Computed values

NaBi3O4Cl2 (#38) was studied in HSE06+D3, where its calculated bandgap energy equals 3.58 eV. Experiment gives NaBi3O4Cl2 (alloy, I4/mmm) a band gap of 3.04 eV (UV-vis diffuse reflectance).

Within r2SCAN+U, MgVICl3 (#12) is found to have a maximum local moment m_max of 2.50 μB, a spontaneous magnetization of 0.00 T and a min(E_non-FM) − EFM of -18 meV per magnetic atom.

marcasite-type copper diselenide was studied in r2SCAN, where its net spin moment equals 0.00 μB per atom.

Ra3Ba5Pb4 (#6) was studied in r2SCAN+rVV10, where its average volume per atom equals 45.6 Å3/atom.

Within r2SCAN+rVV10, Ca5Pd3Sb2 (#166) is found to have a net spin moment of 0.00 μB per atom.

Within r2SCAN, CsOs2P2 (#139) is found to have a net spin moment of 0.00 μB per atom.

Within r2SCAN+U, CrHfF6 (#2) (remark: the magnetic order is undecided) is found to have a net spin moment of 0.00 μB per atom.

Within LAK, BaFe2O4 (barium monoferrite) (#182) is found to have a calculated difference between the direct and fundamental band gaps (LAK) of 0.04 eV.